Simulation summary

Formula, Space group, System, experiment, Theory, Result
AuCuGe2, P-3m1, -, -, vdW-DF-cx, density of states within about 0.2 eV of the Fermi level 0.349 states/eV per atom; mean Fermi velocity 10.08 10⁵ m/s
Co2Fe5PdPt2, No. 123, -, -, PBEsol, magnetic moment 1.82 μB per atom
C4CrHfNb2, No. 160, -, -, r2SCAN, density of states within about 0.2 eV of the Fermi level 0.260 states/eV per atom; spin polarisation near the Fermi level 13.22 %; largest spin moment on one atom 2.485 μB
B2In2N3Sb, No. 8, -, -, PBE, volume 16.3 Å³ per atom
MgCdSe2, P3m1, on the lattice of MgZnSe2, -, LDA, mean distance to the nearest neighbour 2.466 Å; mean distance from the Cd site to its 4 nearest neighbours 2.518 Å
N3RuTa2, No. 143, -, -, r2SCAN, calculated band gap 0.00 eV
Mg2Cd, Cmcm, +1.6% uniaxial strain along [010], -, PBE, volume 22.0 Å³ per atom
HfS4Sn, No. 164, (0001) in-plane biaxial strain of +2.4%, -, LDA, volume 21.9 Å³ per atom
antiperovskite BInSc3, -, -, volume = 18.96 Å³/atom (diffraction), LDA, volume 19.3 Å³ per atom
SiTi, No. 65, -0.8% [001] uniaxial strain, -, PET-MAD-S 1.6 (machine-learned potential), "energy relative to the unstrained cell 0.559 meV/atom; uniaxial stress, positive in tension -1.627 GPa"
Cd4Mg2S7Zn, No. 166, (0001) in-plane biaxial strain of +2%, -, HSE06, calculated band gap 1.44 eV
Hf3SnS8, -, sheet, -, PBE, formation energy -1.24 eV per atom
HfTiW4, No. 216, [001]–[110] shear strain: +4.5%, -, optB88-vdW, density of states within about 0.2 eV of the Fermi level 0.452 states/eV per atom
FO2Ta, No. 131, -, -, PET-MAD-S 1.6 (machine-learned potential), volume 15.0 Å³ per atom
Cs5Cl3Br2, Cmmm, +1% uniaxial strain along [010], -, PBE0@PBE, calculated band gap 6.81 eV
α-PbO2-type O2Sn, No. 60, -, O2Sn (P42/mnm): electron mass = 0.3 m_e (density-of-states), GLLB-SC, electron effective mass 0.24 electron masses